First-principles data

Within DFT-PBEsol, MgO (Fm-3m) is found to have a calculated band gap of 4.41 eV. In experiments on it, the band gap is 7.7 eV (rock salt).
Ni<sub>3</sub>Fe<sub>2</sub>Mn (Pmmm, #47) (biaxially strained by +0.75% in the (100) plane) was studied in DFT-PBEsol, where its unit cell dimension a equals 2.443 Å, its lattice parameter b equals 3.574 Å, its lattice parameter c equals 7.429 Å, its density equals 8.776 g/cm3, its mean nearest-neighbor separation equals 2.443 Å and its smallest first-neighbour distance of manganese equals 2.443 Å.
Within DFT-r2SCAN, Cu<sub>5</sub>FBr<sub>4</sub> (I4/mmm, #139) (pressurized to 9 GPa) is found to have a volume of 16.6 Å3/atom.
Within GW (G₀W₀@PBE), TiNF (F-43m, #216) (cell parameters taken from HfNF) is found to have a calculated band gap of 2.33 eV.
Within DFT-PBEsol, L12 AlCu<sub>3</sub> (Pm-3m, #221) is found to have a DOS near E<sub>F</sub> (about ±0.2 eV) of 0.292 states/eV per atom, an average Fermi velocity of 10.97 10⁵ m/s, a VRH shear modulus G of 51.96 GPa, a polycrystalline Young's modulus (Hill) of 140.1 GPa, an elastic stiffness coefficient c<sub>11</sub> of 177.8 GPa and an elastic stiffness coefficient c<sub>12</sub> of 140.9 GPa. When AlCu3 (bcc, Im-3m) is measured, the Young's modulus is 81.4 GPa (polycrystal, 873 K).
TiMoSe<sub>3</sub>Te (P2<sub>1</sub>/m, #11) (uniaxial [100] strain of -1%) was studied in DFT (LDA), where its DOS near E<sub>F</sub> (about ±0.4 eV) equals 0.352 states/eV per atom, its elastic strain energy equals 0.849 meV atom⁻¹ and its σ (uniaxial, tension positive) equals -1.391 GPa.
Within DFT (LDA), Ru<sub>2</sub>PbSrO<sub>6</sub> (Imm2, #44) is found to have a magnetization M of 0.26 μ_B/atom.
Within PET-OMAD-S (machine-learned potential), Pb<sub>2</sub>Si<sub>3</sub>C<sub>5</sub> (R3m, #160) is found to have a lowest ω<sub>opt</sub>(Γ) (< 0 if imaginary) of 43.09 cm-1.
Within MACE-MPA-0 (machine-learned potential), delta-WN (P-6m2, #187) (uniaxial [11-20] strain of -1.5%) is found to have a volume of 9.8 Å3/atom. In the lab, unstrained WN (P-6m2) shows a volume of 10.23 Å³/atom (diffraction).
An isolated sheet of MoV<sub>2</sub>O<sub>8</sub> was studied in DFT-r2SCAN (remark: doubtful), where its valence band maximum below the vacuum level equals 8.73 eV.
ordered Ga<sub>0.5</sub>Al<sub>0.5</sub>P (F-43m, #216) was studied in MACE-MPA-0 (machine-learned potential), where its ΔH<sub>f</sub> equals -0.53 eV per atom.
Ge9Si (R3m) (+3% biaxial strain in the (10-10) plane, other dimensions held) was studied in GFN1-xTB (tight binding), where its elastic strain energy equals 19.96 meV atom⁻¹ and its mean in-plane stress σ<sub>∥</sub> (positive = tensile) equals 4.041 GPa.